First-principles data

We ran DFT-PBEsol on Nb substituting for Ta in Ti2TaAlC2 (P63mc) (16.7% Nb) and found that its lattice constant a is 3.071 Å, its lattice constant c is 18.52 Å, its mean distance from the doped site to its 3 nearest neighbours is 2.140 Å and its change in volume per atom is 0.044 %. When a (112̄0)-oriented surface of MgGeN₂ (R3m) (9.6-Å-thick slab) is calculated with DFT-PBEsol, the calculated band gap is 0.75 eV. Measurements on MgGeN2 (Pna21) find a band gap of 4.28 eV (film, optical transmittance). When a (001)-oriented surface of pyrite FeS₂ (Pa3̄) (8.0-Å-thick slab) is calculated with DFT-PBE (remark: doubtful), the electron affinity is 3.99 eV. We ran PET-OMat-S (machine-learned potential) on the (100) surface of Co5Ge2Si3 (C2/m) (17.9 Å film) and found that its surface energy is 0.50 J/m2. We ran DFT-PBEsol on TiAl (P-6m2) and found that its volume is 16.2 Å³/atom. When Vac_Mo⁰ in WMo₂VSe₈ (P6̄m2) (36-atom cell, μi = μi(pure element)) is calculated with MACE-MPA-0 (machine-learned potential) (remark: doubtful: it includes the strain energy of another functional's geometry), the formation energy is 3.51 eV. When rock-salt LuS is calculated with MACE-MPA-0 (machine-learned potential), the formation energy is -1.88 eV/atom. In the lab, it shows a formation enthalpy of -416.6 kJ/mol (powder, 298 K, Knudsen effusion mass spectrometry with Gibbs-Duhem integration). We ran DFT (LDA) on Au substituting for Cd in CdZnSe2 (R3m) (1 in 7) (remark: doubtful: it includes the strain energy of another functional's geometry) and found that its substitution energy is 2.26 eV. When Fe₄Ni₃ (C2/m) is calculated with DFT-PBE, the volume is 11.4 Å³/atom. We ran DFT (LDA) on A-type La₂O₃ and found that its calculated band gap is 3.70 eV. Experiment gives it a band gap of 5.4 eV (single crystal, optical absorption edge). When SnS (Pnma) is calculated with AM05, the volume is 23.7 Å³/atom. As measured, it has a volume of 24.19 Å³/atom (diffraction). We ran HSE06@PBE on a (112̄0)-oriented surface of GaAlPSb (R3m) (6.2-Å-thick slab) and found that its electron affinity is 4.65 eV. We ran DFT-PBE on LiCu₃In₂ (P3̄m1) and found that its density of states within about 0.4 eV of the Fermi level is 0.375 states/eV per atom. When Pᵢ⁰ in Al₅PAs₄ (R3m) (supercell of 30 atoms) is calculated with PBEsol+D3, the calculated gap between filled and empty levels is 0.000 eV. When GaAl₃PSb₂As (Pm) is calculated with DFT-PBE, the shear modulus (Hill average) is 34.79 GPa, the Young's modulus (Hill average) is 87.05 GPa, the highest zone-centre vibration of the computed cell is 390.4 cm⁻¹ and the energy of mixing from GaAl3PSb3 and GaAl3PAs3 in the Amm2 structure is 21.20 meV/atom. We ran DFT-PBEsol on Ir4Pd4Ge3Si5 (Pm) and found that its volume is 14.8 Å³/atom.